Crystal	Symmetry	Case	Theory	Remark	Result	expt.
tetragonal Cu15Al4	P4/mmm, tetragonal	-2% biaxial strain in the (001) plane	PET-MAD-S 1.6 (machine-learned potential)	-	volume 12 Å³/atom	-
Gd9Nb4As	P63/mmc	-	PBE+U	-	cell parameter a 9.659 angstrom; c 9.643 angstrom	-
orthorhombic NbVReWS8	Pmm2, orthorhombic	-	r2SCAN+rVV10	-	D(E) averaged from about 0.4 eV below to about 0.4 eV above EF 0.496 states/eV per atom	-
trigonal VSi5C6	P3m1, trigonal	no spin	PBEsol	-	cell parameter a 3.085 angstrom; c 15.35 angstrom; density ρ 3.457 g/cm³; average nearest-neighbour interatomic distance 1.892 angstrom	-
gamma'-MoC	P63/mmc	-	PBE	-	D(E) averaged from about 0.2 eV below to about 0.2 eV above EF 0.347 states/eV per atom	-
rhombohedral Li2TaNbO6	R3, rhombohedral	+2% biaxial strain in the (0001) plane	HSE06@PBE	-	calculated E_gap 5.4 eV	-
GeTiO4	P-421m	-	PBE	-	CBM effective mass 1.45 m_0	-
rhombohedral TiGaO3	R3c, rhombohedral	-	r²SCAN	doubtful: it includes the strain energy of another functional's geometry	enthalpy of formation -2.5 eV/atom	-
As2S3	-	2D sheet, -1% uniaxial strain in its plane, at right angles to a shortest lattice vector	PBEsol+D3	-	calculated lowest direct bandgap 2.062 eV	-
monoclinic Sc3AlN4	C2/m, monoclinic	-2.4% biaxial strain in the (001) plane	PBEsol	-	energy difference ΔE with respect to the unstrained lattice 19.32 meV/atom; average of the two in-plane principal stresses (tension taken as positive) -12.86 GPa	-
SiWO5	Pmma	-	PBEsol	-	density ρ 6.027 g/cm³; average nearest-neighbour interatomic distance 1.818 angstrom; cell parameter a 5.424 angstrom; b-axis lattice constant 3.667 angstrom; c 8.088 angstrom; ⟨d⟩ from the Si site to its 6 NNs 1.827 angstrom	-
tetragonal AgIn	P4/mmm, tetragonal	+0.5% biaxial strain in the (100) plane	PBEsol	-	calculated E_gap 0.0 eV	-
tetragonal SrMn2BiO6	I4mm, tetragonal	-	MACE-MPA-0 (machine-learned potential)	-	volume 12 Å³/atom	-
β-BeO	-	-	MACE-MPA-0 (machine-learned potential)	-	enthalpy of formation -2.9 eV/atom	BeO (P63mc): formation enthalpy = -610 kJ/mol (298 K)
trigonal AlBNP	P3m1, trigonal	-	PW91	without LO-TO splitting	highest phonon wavenumber at q = 0 (without LO–TO splitting) 826 1/cm	-
trigonal LaLuO3	P3m1, trigonal	-	SevenNet-l3i5 (machine-learned potential)	-	enthalpy of formation -3.5 eV/atom	-
tetragonal InGa2PAs2	I-4m2, tetragonal	-	LDA	-	CBM effective mass 0.03 m_0	-
orthorhombic GaSc5N6	Amm2, orthorhombic	-	PET-MAD-S 1.6 (machine-learned potential)	-	lowest optical-branch frequency at the BZ center (negative for an imaginary mode) -50.21 1/cm	-
Al6Se5S	-	2D sheet	PBE	-	IP 5.8 eV	-
tetragonal NbP	I41md, tetragonal	-	r2SCAN+rVV10	-	volume 16 Å³/atom	-
orthorhombic LaP3O9	C2221, orthorhombic	-	PBE0@PBE	-	calculated lowest direct bandgap 8.383 eV	-
α-CsReO4	-	-	PBEsol	doubtful	directionally averaged hole effective mass (harmonic mean) 3.518 m_0	-
zinc-blende BP	F-43m, cubic	-	LDA	-	volume 12 Å³/atom	volume = 11.68 Å³/atom (diffraction)
monoclinic Sc2YN3	C2/m, monoclinic	-	PET-OMat-S (machine-learned potential)	-	Voigt–Reuss–Hill shear modulus 132.6 GPa; polycrystalline Young's modulus (Hill) 317.5 GPa	-
orthorhombic ZrTi3Si4	Pmmm, orthorhombic	+2% uniaxial strain along [100], other dimensions held	SevenNet-l3i5 (machine-learned potential)	-	energy difference ΔE with respect to the unstrained lattice 2.403 meV/atom; longitudinal stress in uniaxial tension (+) or compression (−) 2.397 GPa	-
cubic NaI	Fm-3m, cubic	-	MACE-MPA-0 (machine-learned potential)	-	volume 35 Å³/atom	volume = 33.90 Å³/atom (diffraction)
Y3Se4	-	sheet	rSCAN	-	D(E) averaged from about 0.2 eV below to about 0.2 eV above EF 0.248 states/eV per atom	-
trigonal Pt3SSe5	P3m1, trigonal	-	PBEsol	-	D(E) averaged from about 0.2 eV below to about 0.2 eV above EF 0.214 states/eV per atom	-
hexagonal WMo3S8	P-6m2, hexagonal	-	PBE	-	directionally averaged hole effective mass (harmonic mean) 0.787 m_0	-
tetragonal BaSrRu2O6	P4/mmm, tetragonal	-	SevenNet-0 (machine-learned potential)	-	enthalpy of formation -1.8 eV/atom	-
GeZrO4	P-4m2	-	PBE	-	enthalpy of formation -2.3 eV/atom	-
NiZn3	Pm-3m	-	PBEsol	-	C44 79.69 GPa; Poisson's ratio (Voigt–Reuss–Hill average) 0.340; polycrystalline longitudinal sound velocity 4.868 km s⁻¹; polycrystalline transverse sound velocity 2.398 km s⁻¹; Debye temperature ΘD from the average sound velocity 346.1 K	-